GePd5PtSi2 (space group Amm2, No. 38) by DFT (PBEsol) → resistivity at 300 K 21.2 μΩ cm
AuTa3 (space group Cmmm, No. 65) by DFT (r2SCAN) → resistivity at 300 K 21.9 μΩ cm
NiRhAl2 (space group P3m1) by DFT (r2SCAN) → resistivity at 300 K 15.0 μΩ cm
AgLiSi2Sr (space group I-4m2, No. 119), on the lattice of SrAgCuSi2 by DFT (PBEsol) → resistivity at 300 K 15.3 μΩ cm
SrAg4In (space group F-43m), on the lattice of SrPt4In by DFT (PBEsol) → resistivity at 300 K 16.9 μΩ cm
MoPt2W (space group I4/mmm, No. 139), on the lattice of WMoRh2 by DFT (r2SCAN) → resistivity at 300 K 26.0 μΩ cm
N3NbTiV (space group Cm, No. 8) by DFT (r2SCAN) → resistivity at 300 K 47.2 μΩ cm
LaRu2SiAs (space group I4mm) by DFT (r2SCAN) → resistivity at 300 K 24.9 μΩ cm
Si2V2W (space group P4/mbm, No. 127) by DFT (r2SCAN) → resistivity at 300 K 60.6 μΩ cm
AsIn3NSb (space group P3m1, No. 156), -0.5% uniaxial strain along [1-100] by DFT (r2SCAN) (remark: doubtful) → resistivity at 300 K 102.6 μΩ cm
BCRhY (space group P4/nmm, No. 129) by DFT (r2SCAN) → resistivity at 300 K 14.5 μΩ cm
L12 TiIr3 (space group Pm-3m) by DFT (PBEsol) → resistivity at 300 K 11.5 μΩ cm
Ta3W (space group P2/m) by DFT (r2SCAN) → resistivity at 300 K 13.0 μΩ cm
NbTaW2 (space group C2/m, No. 12) by DFT (PBEsol) → resistivity at 300 K 5.6 μΩ cm
CuMg4Rh (space group P4/mmm, No. 123) by DFT (r2SCAN) → resistivity at 300 K 5.6 μΩ cm
V4WZr (space group F-43m, No. 216) by DFT (PBEsol) → resistivity at 300 K 114.8 μΩ cm
VB (space group I41/amd) by DFT (r2SCAN) → resistivity at 300 K 13.3 μΩ cm [lab value: VB (Cmcm): resistivity = 35 μΩ cm (approximate)]
Ni2SnZr (space group P63/mmc, No. 194) by DFT (PBEsol) → resistivity at 300 K 33.1 μΩ cm
InPd (space group P6/mmm, No. 191) by DFT (PBEsol) → resistivity at 300 K 9.6 μΩ cm
NbRu2Ti (space group Fm-3m, No. 225) by DFT (PBEsol) → resistivity at 300 K 50.1 μΩ cm
Ba3Sr (space group Cmmm, No. 65) by DFT (r2SCAN) → resistivity at 300 K 37.5 μΩ cm
TiNb2WN4 (space group Pmm2) by DFT (PBEsol) → resistivity at 300 K 23.0 μΩ cm
NiSi2 (space group Fm-3m), -1.5% biaxial strain in the (110) plane by DFT (r2SCAN) → resistivity at 300 K 11.4 μΩ cm [lab value: unstrained NiSi2 (Fm-3m): resistivity = 50 μΩ cm (295 K)]
CaSbZr (space group P4/nmm, No. 129) by DFT (r2SCAN) → resistivity at 300 K 26.2 μΩ cm
Ti2Nb2C3 (space group I4/mmm) by DFT (r2SCAN) → resistivity at 300 K 32.1 μΩ cm
InV5 (space group Cmmm, No. 65), on the lattice of V5Al by DFT (r2SCAN) → resistivity at 300 K 46.1 μΩ cm
Mg4Rh3Ni (space group R-3m) by DFT (r2SCAN) → resistivity at 300 K 5.1 μΩ cm
Ti2HfSn (space group Cmcm) by DFT (PBEsol) → resistivity at 300 K 50.2 μΩ cm
As2Cu2LaSr (space group P-3m1, No. 164) by DFT (r2SCAN) → resistivity at 300 K 78.9 μΩ cm
TiW2 (space group I4/mmm, No. 139) by DFT (r2SCAN) → resistivity at 300 K 14.9 μΩ cm
As2Ni2Sr (space group P-3m1, No. 164) by DFT (r2SCAN) → resistivity at 300 K 17.5 μΩ cm
Zr2AgAl3 (space group R-3m) by DFT (r2SCAN) → resistivity at 300 K 41.3 μΩ cm